Calculated properties

* Al7Ti (P2/m): DFT-PBEsol atomic volume 16 Å³/atom
* Pt3Ti3Ge2C (I-4m2): DFT-PBEsol atomic volume 16 Å³/atom
* Au4Pt (I4/m): DFT-PBEsol atomic volume 17 Å³/atom
* In2AgLiS4 (I-4): MACE-MPA-0+D3(BJ) (machine-learned potential) atomic volume 23 Å³/atom
* AlGaN2 (Pmn2_1): DFT (LDA) atomic volume 11 Å³/atom
* InCa2KBr6 (R3): DFT-PBEsol atomic volume 34 Å³/atom
* SnW2S3Se3 (Cm), -0.8% isotropic strain within the (001) plane: rVV10 atomic volume 22 Å³/atom
* Cu4InAu3Sn4 (I-42m): DFT-r2SCAN atomic volume 20 Å³/atom
* Zn2SrCs2Se3S (Cm): DFT-HSE06 atomic volume 31 Å³/atom
* ZnPdIrCa2 (Cm): PET-OMAD-S (machine-learned potential) atomic volume 20 Å³/atom
* CoGeSi (F-43m): DFT-PBEsol atomic volume 13 Å³/atom
* WSc2Y4O12 (P1): vdW-DF2 atomic volume 14 Å³/atom
* CuTaTi (P4/nmm), under an applied pressure of 9 GPa: SevenNet-l3i5 (machine-learned potential) atomic volume 15 Å³/atom
* Sr4SSe3 (P4/mmm): PET-OMAD-S (machine-learned potential) atomic volume 29 Å³/atom
* Ag2B (Pnnm): PET-OMat-S (machine-learned potential) atomic volume 16 Å³/atom
* ZnRh2In (Fm-3m): DFT-r2SCAN atomic volume 15 Å³/atom
* TiSi5C6 (R3): PET-OMAD-S (machine-learned potential) atomic volume 11 Å³/atom
* Al3In2As3P2 (Imm2), under an applied pressure of 8 GPa: DFT-r2SCAN atomic volume 22 Å³/atom
* Ca2GeO4 (Fddd): PET-OMat-S (machine-learned potential) atomic volume 14 Å³/atom; vs observed: Ca2GeO4 (Pnma): volume 14.46 Å³/atom (295 K, diffraction)
* VBi2O5 (Cmc2_1): DFT-r2SCAN atomic volume 15 Å³/atom
* TiWAu (P-3m1): DFT-HSE06 atomic volume 16 Å³/atom
* rock salt GaSb: vdW-DF-C09 atomic volume 24 Å³/atom
* SbNS2Cl6 (Immm), under an applied pressure of 2 GPa: r2SCAN+D3(BJ) atomic volume 23 Å³/atom; vs observed: SbNS2Cl6 (Immm) at ambient pressure: volume 26.22 Å³/atom (diffraction)
* InZnAgMn (P4mm), ε_[110] = -2.25%, uniaxial: DFT-PBEsol (remark: doubtful: it relaxed to a cell whose proportions differ from the given one's by over 8%) atomic volume 16 Å³/atom